Calculated properties

With DFT (PBEsol), we obtain for ZrWMo4N6 [P3m1] a mean atomic volume of 10.2 Å³/atom. With r2SCAN meta-GGA, we obtain for ordered Ga0.75Al0.25N [P3m1] a mean atomic volume of 11.1 Å³/atom. Calculations on MnZnPI [Cm] with DFT (PBEsol) yield a total magnetic moment per atom of 0.00 μ_B/atom. With DFT (PBE), we obtain for InNi2Sb [P-6m2] a mean atomic volume of 17.6 Å³/atom. With HSE06 hybrid DFT, we obtain for a sheet of WMoSe4 an E_vac − E_CBM of 3.53 eV. Calculations on ZrSi2N4 [R3m] (on the lattice of GeSi2N4) with DFT (PBEsol) yield a calculated electronic band gap of 1.78 eV. With DFT (PBEsol), we obtain for CoNi2Cu2 [R-3m] (-1.5% biaxial strain in the (0001) plane) an average DOS within approximately ±0.2 eV of the Fermi level of 0.940 states/eV per atom, a spin polarisation near the Fermi level of -63.48 %, a largest on-site spin moment of 1.632 Bohr magnetons, an E_strained − E_unstrained of 6.951 meV per atom and a ⟨σ_∥⟩ (tension positive) of -7.107 GPa. Calculations on SiGe9 [Imm2] with DFT (PBE) yield a mean atomic volume of 23.4 Å³/atom. With PBE+D4, we obtain for Zintl phase sodium thallide (+1% biaxial strain in the (110) plane) an average DOS within approximately ±0.2 eV of the Fermi level of 0.402 states/eV per atom, an average Fermi velocity of 6.767 10⁵ m/s, an E_strained − E_unstrained of 0.701 meV per atom and a ⟨σ_∥⟩ (tension positive) of 0.375 GPa. With DFT (PBEsol), we obtain for Zn2Al3 [C2/m] (+2% biaxial strain in the (100) plane, other dimensions held) a mean nearest-neighbour (NN) spacing of 2.796 Å, a minimum distance from Al to its nearest neighbors of 2.791 Å and a first-shell Al bond distance (max.) of 2.877 Å. With DFT (PBEsol), we obtain for a sheet of GeSnS2Se2 (+2.4% biaxial strain in its plane) a valence band maximum below the vacuum level of 6.02 eV. With BLYP, we obtain for Pb2YTaF12 [C222] (remark: doubtful) a conduction-band effective mass of 4.87 m₀. With DFT (PBEsol), we obtain for MgCo6P4 [P-6m2] a density ρ of 6.880 g/cm3, a mean nearest-neighbour (NN) spacing of 2.252 Å, a unit-cell parameter a of 6.484 Å, a unit cell dimension c of 3.327 Å and an average Co-site bond length (first coordination sphere) of 2.248 Å. Experiment gives it a = 6.609, c = 3.38 Å (diffraction). With DFT (PBEsol), we obtain for GeSiAs2O [Cc] (-3.6% biaxial strain in the (100) plane, other dimensions held) a conduction-band effective mass of 0.28 m₀. Calculations on Ag9InSnSb [P4mm] (+2.4% uniaxial strain along [110]) with SevenNet-l3i5 (machine-learned potential) yield a mean atomic volume of 19.6 Å³/atom. With DFT-LDA, we obtain for Ru6AgNi [P-6m2] (remark: doubtful: it includes the strain energy of another functional's geometry) an E_f of 0.37 eV per atom. Calculations on NaNi5F12 [Cmmm] with PBE+U yield a unit-cell parameter a of 6.622 Å, a lattice parameter b of 6.777 Å and a unit cell dimension c of 9.393 Å. With DFT (PBE), we obtain for Cs2PdI2F4 [C2/m] (-0.5% uniaxial strain along [010]) (remark: doubtful) a reciprocal of the direction-averaged inverse hole effective mass of 0.229 m₀. Calculations on B2 NiMn [Pm-3m] with RPBE yield a total magnetic moment per atom of 0.00 μ_B/atom. Calculations on Au3Ag5 [Pm] (+2% uniaxial strain along [100]) with DFT (PBEsol) yield a first-shell Au bond distance (max.) of 2.950 Å and a mean strain normal to the load axis of -0.763 %. Calculations on WMo2 [P-3m1] (+1.5% uniaxial strain along [0001]) with DFT (PBEsol) yield a unit-cell parameter a of 4.419 Å, a unit cell dimension c of 2.759 Å, a density ρ of 13.37 g/cm3, a mean nearest-neighbour (NN) spacing of 2.711 Å, a minimum distance from W to its nearest neighbors of 2.713 Å and a first-shell W bond distance (max.) of 2.759 Å. With DFT (PBE), we obtain for cristobalite-type boron arsenate [I-4] (-1.5% biaxial strain in the (110) plane) a calculated electronic band gap of 4.61 eV. Calculations on GaAl2N3 [P3m1] (P3m1 order with 33% unlike pairs) with DFT (PBEsol) yield a calculated electronic band gap of 3.09 eV. When GaAl2N3 (alloy, P63mc) is measured, the band gap is 4.87 eV (film, optical transmittance and reflectance). Calculations on Hf3Al3C5 [P63/mmc] (+1% biaxial strain in the (0001) plane) with DFT (PBE) yield a unit-cell parameter a of 3.362 Å, a unit cell dimension c of 27.35 Å, a density ρ of 8.395 g/cm3, a mean nearest-neighbour (NN) spacing of 2.144 Å, a minimum distance from Hf to its nearest neighbors of 2.293 Å and a first-shell Hf bond distance (max.) of 2.479 Å. Calculations on Ti3TlN [Pm-3m] with DFT (PBEsol) yield a mean atomic volume of 14.4 Å³/atom. With rVV10, we obtain for WMoSSe3 [P3m1] a unit-cell parameter a of 3.324 Å, a unit cell dimension c of 12.99 Å, a density ρ of 7.330 g/cm3 and a mean nearest-neighbour (NN) spacing of 2.534 Å. Calculations on LiCl [P63mc] (+1.5% shear strain between [0001] and [11-20]) with PET-MAD-S 1.6 (machine-learned potential) yield a wavenumber of the lowest-lying optical phonon at the Brillouin zone centre (negative if imaginary) of 67.62 cm^-1. Calculations on Sn3Se2Te [P-3m1] (-0.75% biaxial strain in the (0001) plane) with DFT (PBEsol) yield a calculated electronic band gap of 0.00 eV. With DFT (PBE), we obtain for hcp K [P63/mmc] a wavenumber of the lowest-lying optical phonon at the Brillouin zone centre (negative if imaginary) of 29.42 cm^-1. Calculations on Ru3Ni [Pmmm] (at 7.5 GPa) with DFT (PBEsol) yield a mean atomic volume of 12.4 Å³/atom. Calculations on ordered Hg0.5Zn0.5S [P3m1] with DFT (PBEsol) yield a Debye temperature from elastic constants of 225.4 K. With DFT (PBE), we obtain for IrAg [P-6m2] a mean atomic volume of 15.9 Å³/atom.